DFT results

compound  space group  system  experimental value  theory  remark  result
CdGa2SiN4  I-42m, tetragonal  10 GPa  -  LDA  -  cell volume per atom 10.8 A^3/atom
VAu3Cu2  P4/mmm  -  -  GGA-PBEsol  not the ground state; doubtful  B0 179 GPa
ZrPt2Ag  P4/mmm, tetragonal  -  -  GGA-PBEsol  -  lowest ω_opt(Γ) (< 0 if imaginary) 101.7 1/cm
A15 W  -  (001) in-plane biaxial strain of +0.75%  unstrained W (Pm-3n): volume = 16.42 Å³/atom (diffraction)  GGA-PBEsol  -  cell volume per atom 16.1 A^3/atom
Mo3Ni  Cmmm, orthorhombic  -  -  MACE-MPA-0 (machine-learned potential)  -  cell volume per atom 14.6 A^3/atom
Sc2AuIn  P4/mmm, tetragonal  2 GPa  -  HISS  -  calculated band gap Eg 0.00 eV
PbNb2O6  C2/m, monoclinic  (001) in-plane biaxial strain of -1.5%  -  HSE  -  calculated minimum direct band gap 4.248 eV; elastic strain energy 4.230 meV per atom; avg. in-plane stress (+ = tension) -3.044 GPa
In2SnTe  I-42d, tetragonal  -  -  PET-OMAD-S (machine-learned potential)  without LO-TO splitting  highest Γ-point phonon frequency 190 1/cm
Ba4PoTe3  Pm-3m  +2.4% biaxial strain in the (001) plane  -  r²SCAN  -  elastic strain energy 11.38 meV per atom; avg. in-plane stress (+ = tension) 1.587 GPa
AgAlO2  P63/mmc, hexagonal  +2.25% axial strain in the [1-100] direction  -  r²SCAN  -  average transverse strain -0.385 %
Ti2SnGeO8  Cmmm, orthorhombic  at the lattice parameters of Hf2SnGeO8  -  HSE  -  calculated band gap Eg 2.78 eV
MgCd2ZnSe4  P3m1, trigonal  -  -  GGA-PBEsol  -  ΔHf -0.74 eV per atom
TaNbCu3Al3  P4mm, tetragonal  +3% biaxial (001) strain at constant perpendicular cell length  -  PET-OMAD-S (machine-learned potential)  -  elastic strain energy 23.77 meV per atom; avg. in-plane stress (+ = tension) 8.185 GPa
CsSiO6I  P312  -  -  SevenNet-0 (machine-learned potential)  -  ΔHf -1.43 eV per atom
Pb2Hg4Se3S3  P1, triclinic  (001) in-plane biaxial strain of +3%  -  r²SCAN  -  calculated band gap Eg 1.47 eV
SrPd2P4  I4/mmm, tetragonal  -  -  HSE  -  B0 99 GPa